monoclinic As3K5Sn in P21/c, #14, +0.5% biaxial strain in the (001) plane / DFT (PBEsol) / a-axis lattice constant: 9.253 angstrom / cell length b: 8.298 angstrom / c lattice constant: 17.70 angstrom / density: 3.086 g/cc / mean nearest-neighbour (NN) spacing: 3.023 angstrom / shortest As nearest-neighbour distance: 2.635 angstrom; vs experiment: As3K5Sn (P21/c): a = 9.219 Å (single crystal, 293 K, single-crystal X-ray diffraction, on the paper's own axes)
MnAuNiGe in F-43m / DFT-LDA / calculated band gap: 0.0 eV
monoclinic AlGa3In2N6 in Cm, #8 / HSE06@PBE / calculated band gap: 2.1 eV
hexagonal EuO9Si4 in P-6c2, #188 / PBE+U / largest atomic spin magnetic moment: 6.740 Bohr magnetons
tetragonal CFeSnTi2 in P4/mmm, #123 / DFT (PBE) (remark: not the ground state) / density: 6.616 g/cc / mean nearest-neighbour (NN) spacing: 2.209 angstrom / a-axis lattice constant: 4.267 angstrom / c lattice constant: 3.892 angstrom / mean distance d_avg of the 2 nearest atoms from the Ti site: 2.133 angstrom
trigonal Al3As5Ga3Sb in P3m1, #156, -1% biaxial strain in the (0001) plane / PET-OMat-S (machine-learned potential) / volume per atom: 24 Å³/atom
monoclinic Gd2In4O15Sr6 in C2, #5 / PBE+U / formation enthalpy: -2.8 eV/atom
YScGaN3 in P3m1 / DFT (PBEsol) / effective mass of electrons: 0.35 m_e